* ordered Sn0.5Ge0.5 (No. 194): PBE (remark: doubtful: it includes the strain energy of another functional's geometry) energy of formation 0.29 eV per atom
* α-quartz SiO2 (No. 152), neutral vacant O site, 27-atom supercell: PBEsol mean outward shift of the defect site's first shell of neighbours -0.323 Å, largest shift of a host atom 0.681 Å
* CuScAsCl (R3m), sheet, 2 layers: r²SCAN density of states within about 0.2 eV of the Fermi level 0.876 states/eV per atom
* delafossite PdCoO2, (11-20) slab, 7.0-Å-thick slab: PBEsol work function 4.68 eV [measured: PdCoO2 (R-3m): work function 7.8 eV (single crystal, (0001) face, scanning tunnelling microscopy)]
* NbS2, neutral Nb vacancy in a sheet, 36-atom cell: WC work function 6.13 eV
* SrHfRu2Ge2 (No. 31): PET-OMat-S (machine-learned potential) (remark: without LO-TO splitting) top optical phonon 244 cm⁻¹
* Pt4Tl2P3I3 (No. 156): PW91 (remark: doubtful: it includes the strain energy of another functional's geometry) energy of formation -0.23 eV per atom
* ordered Mg0.625Zn0.375O (No. 2), neutral vacant O site (site 3 of 4), 32 atoms per supercell, pure elements as reference: PBE defect formation energy 4.66 eV